{"formula": "FeNiAs2", "sg": "Pmn21", "xc": "r²SCAN", "mean atomic volume [A^3/atom]": 14.1}
{"formula": "Sr2PdCu3", "sg": "P6/mmm", "xc": "r²SCAN", "mean atomic volume [A^3/atom]": 22.2}
{"formula": "YBi2O4Cl", "sg": "P4/mmm", "experimental value": "volume = 16.46 Å³/atom (diffraction)", "xc": "r2SCANh", "mean atomic volume [A^3/atom]": 16.6}
{"formula": "MnNi2BeP", "sg": "P4/nmm", "xc": "r2SCAN+rVV10", "mean atomic volume [A^3/atom]": 10.8}
{"formula": "CrNb2O6", "sg": "P42/mnm", "xc": "PBE", "mean atomic volume [A^3/atom]": 11.3}
{"formula": "BaAlSi", "sg": "P213", "xc": "PBE", "mean atomic volume [A^3/atom]": 28.2}
{"formula": "Bi2HgSe4", "sg": "Cmc21", "xc": "r2SCAN+rVV10", "mean atomic volume [A^3/atom]": 28.5}
{"formula": "BeB2C2", "sg": "P63/mmc", "xc": "r²SCAN", "mean atomic volume [A^3/atom]": 7.8}
{"formula": "Ni4MnO5", "sg": "P63/mmc", "xc": "r2SCAN+U", "mean atomic volume [A^3/atom]": 9.5}
{"formula": "KOCN", "sg": "Ima2", "xc": "PBE", "mean atomic volume [A^3/atom]": 17.1}
{"formula": "Na2CuAs", "sg": "Cmcm", "xc": "r2SCANh", "mean atomic volume [A^3/atom]": 20.7}
{"formula": "Ba2InOsO6", "sg": "Fm-3m", "xc": "r²SCAN", "mean atomic volume [A^3/atom]": 14.0}
{"formula": "ordered Rb0.75K1.25O", "sg": "P-43m", "xc": "r²SCAN", "mean atomic volume [A^3/atom]": 23.1}
{"formula": "NaAuS", "sg": "Fddd", "xc": "r²SCAN", "mean atomic volume [A^3/atom]": 22.7}
{"formula": "TiFeH6", "sg": "P63mc", "xc": "PBE", "mean atomic volume [A^3/atom]": 6.5}
{"formula": "SmBi3", "sg": "Im-3m", "xc": "r2SCAN+rVV10", "mean atomic volume [A^3/atom]": 34.5}
{"formula": "Ba4Fe2O7", "sg": "C2/m", "xc": "r2SCAN+U", "mean atomic volume [A^3/atom]": 16.5}
{"formula": "CuScS2", "sg": "P3m1", "experimental value": "volume = 18.40 Å³/atom (diffraction)", "xc": "r²SCAN", "mean atomic volume [A^3/atom]": 18.1}
{"formula": "SnP2Se6", "sg": "C2", "xc": "r2SCAN+rVV10", "mean atomic volume [A^3/atom]": 26.5}
{"formula": "Ta2O3Cl4", "sg": "C2/m", "xc": "r²SCAN", "mean atomic volume [A^3/atom]": 22.3}
{"formula": "spinel CoCr2O4", "sg": "Fd-3m", "experimental value": "volume = 10.34 Å³/atom (diffraction)", "xc": "r2SCAN+rVV10", "mean atomic volume [A^3/atom]": 10.2}
{"formula": "magnesium orthosilicate (Mg2SiO4)", "sg": "Pmma", "experimental value": "Mg2SiO4 (Pnma): volume = 10.37 Å³/atom (diffraction)", "xc": "r²SCAN", "mean atomic volume [A^3/atom]": 9.9}
{"formula": "LiNi2FeO4", "sg": "P4/mmm", "xc": "r2SCAN+U", "mean atomic volume [A^3/atom]": 8.8}
{"formula": "RhGe2Se6", "sg": "P-31m", "xc": "r²SCAN", "mean atomic volume [A^3/atom]": 22.0}